Calculated properties

CoHfSr₄O₈ (space group Cmmm, no. 65), neutral native O interstitial (Oᵢ), 28-atom cell; vdW-DF-C09 (remark: doubtful); calculated maximum gap around the Fermi energy: 0.748 eV
Ga₇P₃As₃Sb (space group Imm2, no. 44), Fe substituting for Ga (FeGa) (site 7 of 7), 1 in 14; HSE06 (remark: doubtful); calculated maximum gap around the Fermi energy: 0.488 eV
Mn(dca)2 (space group P4₂/mnm, no. 136), B substituting for C (BC), 12.5% B; vdW-DF2 (remark: not the ground state); calculated maximum gap around the Fermi energy: 0.535 eV; calculated energy gap between occupied and unoccupied states: 0.535 eV
Zn₂CdMg₂O₅ (space group C2, no. 5), In substituting for Cd (InCd), 1 in 4; WC; calculated maximum gap around the Fermi energy: 1.203 eV; calculated energy gap between occupied and unoccupied states: 0.000 eV
NaH4AsO5 (space group P21/m), Si substituting for As, 1 in 4; HSE06; calculated maximum gap around the Fermi energy: 3.365 eV; calculated energy gap between occupied and unoccupied states: 2.799 eV; total magnetization of the cell: 1 Bohr magnetons; maximum local spin moment: 0.696 Bohr magnetons
rock-salt strontium monoxide, W substituting for Sr (WSr), 1 in 16; r²SCAN; calculated maximum gap around the Fermi energy: 2.409 eV; calculated energy gap between occupied and unoccupied states: 0.000 eV [experiment: undoped SrO (Fm-3m): band gap = 5.8 eV]
PbBa₂B₆O₁₂ (space group R3̄, no. 148); HISS; calculated maximum gap around the Fermi energy: 5.869 eV; calculated energy gap between occupied and unoccupied states: 5.869 eV
Zr₃La₄O₁₂ (space group R3̄, no. 148), neutral La-on-Zr antisite defect (LaZr) (site 2 of 2), 38-atom cell; TM; calculated maximum gap around the Fermi energy: 3.448 eV; calculated energy gap between occupied and unoccupied states: 0.000 eV
CaIrO3-type CoNaF₃; M06-SX; calculated maximum gap around the Fermi energy: 5.591 eV; calculated energy gap between occupied and unoccupied states: 5.591 eV; maximum local spin moment: 2.806 Bohr magnetons [experiment: CoNaF3 (Pnma): ordered moment = 3.4 μB (for Co, 4.2 K)]
chalcopyrite ZnSiAs2 (space group I-42d), Mn substituting for Zn, 1 in 10; RS-DDH; calculated maximum gap around the Fermi energy: 1.526 eV; calculated energy gap between occupied and unoccupied states: 1.526 eV; total magnetization of the cell: 5 Bohr magnetons; maximum local spin moment: 4.377 Bohr magnetons [experiment: undoped ZnSiAs2 (chalcopyrite, I-42d): band gap = 1.7 eV (300 K, direct)]
wurtzite AlN (space group P63mc), Pt substituting for Al, 1 in 36; DD-RSH-CAM (remark: doubtful); calculated maximum gap around the Fermi energy: 3.264 eV [experiment: undoped AlN (wurtzite, P63mc): band gap = 6.2 eV (298 K)]
cobaltic chloride, sheet; HSE06+SOC; calculated maximum gap around the Fermi energy: 3.570 eV; calculated energy gap between occupied and unoccupied states: 3.570 eV
Al₂GaIn₃As₆ (space group Cm, no. 8), neutral Ga-on-Al antisite defect (GaAl) (site 1 of 2), 36-atom cell; HISS; calculated maximum gap around the Fermi energy: 1.392 eV; calculated energy gap between occupied and unoccupied states: 1.392 eV
K3H2GeNO3 (space group P-1), neutral N vacancy, 40-atom cell; LDA (remark: doubtful: the moment doesn't fit the electron count, so bands are partly filled on this k-mesh); calculated maximum gap around the Fermi energy: 2.965 eV; calculated energy gap between occupied and unoccupied states: 0.000 eV
reidite (ZrSiO4) (space group I41/a), Mg substituting for Zr, 1 in 8; r²SCAN; calculated maximum gap around the Fermi energy: 4.512 eV; calculated energy gap between occupied and unoccupied states: 0.000 eV [experiment: undoped ZrSiO4 (phase not stated): band gap = 6.5 eV]
cadmium indium oxide (space group I4₁/amd, no. 141), H substituting for O (HO), 1 in 16; HSE06; calculated maximum gap around the Fermi energy: 2.758 eV; calculated energy gap between occupied and unoccupied states: 0.000 eV
VKS₂O₈ (space group C2/m, no. 12); r²SCAN+rVV10; calculated maximum gap around the Fermi energy: 1.429 eV; calculated energy gap between occupied and unoccupied states: 0.578 eV
tetragonal sodium tetrathioantimonate (space group P4̄2₁c, no. 114); HSE06; calculated maximum gap around the Fermi energy: 3.173 eV; calculated energy gap between occupied and unoccupied states: 3.173 eV
Al₃GaAs₂Sb₂ (space group P4̄m2, no. 115), neutral native Ga interstitial (Gaᵢ), 32-atom cell; r²SCAN; calculated maximum gap around the Fermi energy: 0.945 eV; calculated energy gap between occupied and unoccupied states: 0.000 eV
OsLiF₆ (space group R3̄, no. 148), Cl substituting for F (ClF), 16.7% Cl; HSE06; calculated maximum gap around the Fermi energy: 2.914 eV; calculated energy gap between occupied and unoccupied states: 2.914 eV; total magnetization of the cell: 3 Bohr magnetons; maximum local spin moment: 1.683 Bohr magnetons
O1-NiO2 (space group P-3m1), Mg substituting for Ni, 1 in 9; LDA; calculated maximum gap around the Fermi energy: 0.452 eV; calculated energy gap between occupied and unoccupied states: 0.000 eV
AlGa₅P₆ (space group Pmm2, no. 25); HSE06; calculated maximum gap around the Fermi energy: 2.298 eV; calculated energy gap between occupied and unoccupied states: 2.298 eV
CdZnTe2 (space group R3m), neutral Te vacancy (site 4 of 8), 48-atom cell; HSE06; calculated maximum gap around the Fermi energy: 1.594 eV; calculated energy gap between occupied and unoccupied states: 1.594 eV
silver(I) selenite (space group P2₁/c, no. 14); DSH; calculated maximum gap around the Fermi energy: 4.138 eV; calculated energy gap between occupied and unoccupied states: 4.138 eV [experiment: band gap = 3.72 eV (powder, diffuse reflectance)]
InYI₆, sheet; WC; calculated maximum gap around the Fermi energy: 1.792 eV; calculated energy gap between occupied and unoccupied states: 1.792 eV
chalcopyrite magnesium germanium diphosphide; evGW@r²SCAN; calculated maximum gap around the Fermi energy: 1.912 eV; calculated energy gap between occupied and unoccupied states: 1.912 eV [experiment: MgGeP2 (sphalerite, F-43m): band gap = 2.0 eV]
Sc₂CsF₇ (space group Cmmm, no. 65); SG4; calculated maximum gap around the Fermi energy: 5.501 eV; calculated energy gap between occupied and unoccupied states: 5.501 eV
double perovskite La₂LiSbO₆, neutral La monovacancy (VLa), 40-atom cell; r²SCAN; calculated maximum gap around the Fermi energy: 3.824 eV; calculated energy gap between occupied and unoccupied states: 0.534 eV
Cd₃Mg₃SSe₅ (space group Cm, no. 8), Li substituting for Mg (LiMg) (site 2 of 3), 1 in 9; AM05; calculated maximum gap around the Fermi energy: 1.591 eV; calculated energy gap between occupied and unoccupied states: 0.000 eV
Zn₄STe₃ (space group Amm2, no. 38); DD-RSH-CAM; calculated maximum gap around the Fermi energy: 1.699 eV; calculated energy gap between occupied and unoccupied states: 1.699 eV
Sn₃HfS₃Se₅ (space group P3m1, no. 156), Cl substituting for S (ClS) (site 3 of 3), 1 in 9; r²SCAN+D3(BJ) (remark: doubtful: the moment doesn't fit the electron count, so bands are partly filled on this k-mesh); calculated maximum gap around the Fermi energy: 0.413 eV; calculated energy gap between occupied and unoccupied states: 0.000 eV
Ga2AlN3 (space group Pm), neutral N vacancy (site 3 of 6), 24-atom cell; HSE06; calculated maximum gap around the Fermi energy: 2.162 eV; calculated energy gap between occupied and unoccupied states: 0.000 eV [experiment: Ga2AlN3 (alloy, P63mc): band gap = 4.09 eV (film, photoluminescence peak)]